Computed values

Formula	Space group	Case	Method	Remark	Cell volume per atom [Å³ per atom]	lab value
MoIr3	P63/mmc	+1.2% biaxial strain in the (11-20) plane	DFT-r2SCAN	-	15	unstrained MoIr3 (P63/mmc): volume 14.29 Å³/atom (diffraction)
ZnIn₂TiO₆	R3, rhombohedral	-3% uniaxial strain along [0001]	vdW-DF-cx	-	11	-
In2GaAlSb4	Cm	-	DFT-PBEsol	-	32	-
Cu2ZnSnS4	P-42m	-1.2% biaxial strain in the (001) plane	rVV10	-	21	unstrained Cu2ZnSnS4 (I-4): volume 20.02 Å³/atom (293 K, diffraction)
BaTiF₆	R-3m, rhombohedral	-1.2% uniaxial strain along [11-20]	DFT-r2SCAN	-	14	-
Sn₆SiC	P3m1, trigonal	+0.75% biaxial strain in the (0001) plane	GFN1-xTB (tight binding)	-	27	-
In2AlGaS4	I-42m	-	PET-MAD-S 1.6 (machine-learned potential)	-	23	-
alpha-MoB₂	P6/mmm, hexagonal	-	DFT-r2SCAN	-	9	volume 8.14 Å³/atom (diffraction)
Sr₂ScRuO₆	Fm-3m, cubic	-	rSCAN	not the ground state	13	-
PbSc₂SnO₆	R3, rhombohedral	-	r2SCAN+rVV10	-	13	-
Ba₂CaPbS₄	P2/m, monoclinic	-	r2SCAN+rVV10	-	28	-
YTiPt	P4/nmm	-	rSCAN	-	22	-
AlTe	Fm-3m, cubic	-	PET-OMat-S (machine-learned potential)	-	25	-
Ag₂LaSi₂	P4/mmm, tetragonal	-	WC	-	20	Ag2LaSi2 (I4/mmm): volume 19.63 Å³/atom (diffraction)
LiAg₃I₄	I-42m, tetragonal	+3% biaxial strain in the (001) plane	GFN1-xTB (tight binding)	-	35	-
SnSiC3	R-3m	-	rVV10	-	12	-